{"compound": "Al2PCl2Br", "space_group": "No. 10", "method": "PBE+D3(BJ)", "a-axis lattice constant [Å]": 6.674, "b lattice parameter [Å]": 3.746, "cell length c [Å]": 12.85, "mass density [g/cm^3]": 2.477, "average nearest-neighbour interatomic distance [Å]": 2.263, "angle between the a and c axes of the conventional cell [deg]": 100.3}
{"compound": "InFeO2", "space_group": "No. 70", "method": "PBE+U", "a-axis lattice constant [Å]": 9.280, "b lattice parameter [Å]": 9.301, "cell length c [Å]": 9.455}
{"compound": "orthorhombic perovskite CsEuBr3", "space_group": "No. 62", "experimental value": "a = 8.303, b = 11.785, c = 8.242 Å (299 K, diffraction, on the paper's own axes)", "method": "PBE+U", "a-axis lattice constant [Å]": 8.518, "b lattice parameter [Å]": 11.90, "cell length c [Å]": 8.313}
{"compound": "W3MoO12", "space_group": "No. 75", "system": "+2% (001) biaxial strain", "method": "PBEsol", "a-axis lattice constant [Å]": 5.345, "cell length c [Å]": 7.846, "mass density [g/cm^3]": 6.219, "average nearest-neighbour interatomic distance [Å]": 1.831, "shortest Mo–neighbor distance in the first coordination shell [Å]": 1.737, "longest Mo–neighbour distance in the first coordination sphere [Å]": 1.900}
{"compound": "WMoTe4", "space_group": "No. 8", "system": "under an applied pressure of 2 GPa", "method": "PBE+D3(BJ)", "a-axis lattice constant [Å]": 13.57, "b lattice parameter [Å]": 3.479, "cell length c [Å]": 6.027, "mass density [g/cm^3]": 9.325, "average nearest-neighbour interatomic distance [Å]": 2.707, "shortest Te–neighbor distance in the first coordination shell [Å]": 2.705}
{"compound": "SrCaRu2O6", "space_group": "No. 44", "system": "ε_[100] = -0.75%, uniaxial", "method": "r2SCAN", "a-axis lattice constant [Å]": 5.456, "b lattice parameter [Å]": 7.746, "cell length c [Å]": 5.594, "mass density [g/cm^3]": 5.983, "average nearest-neighbour interatomic distance [Å]": 2.064, "shortest Ru–neighbor distance in the first coordination shell [Å]": 1.977}
{"compound": "RuCo3Si8", "space_group": "No. 166", "system": "-1.2% (0001) biaxial strain", "method": "r2SCAN", "a-axis lattice constant [Å]": 3.710, "cell length c [Å]": 38.90, "mass density [g/cm^3]": 5.398, "average nearest-neighbour interatomic distance [Å]": 2.284, "shortest Co–neighbor distance in the first coordination shell [Å]": 2.237, "longest Co–neighbour distance in the first coordination sphere [Å]": 2.308}
{"compound": "wurtzite GaP", "system": "ε_[11-20] = -1%, uniaxial", "experimental value": "GaP (P63mc): a = 3.842, c = 6.335 Å (nanostructure, synchrotron X-ray diffraction); unstrained GaP (cubic -43m, F-43m): density = 4130 kg/m³", "method": "PBEsol", "a-axis lattice constant [Å]": 3.829, "cell length c [Å]": 6.323, "mass density [g/cm^3]": 4.192, "average nearest-neighbour interatomic distance [Å]": 2.343, "shortest P–neighbor distance in the first coordination shell [Å]": 2.343, "longest P–neighbour distance in the first coordination sphere [Å]": 2.360}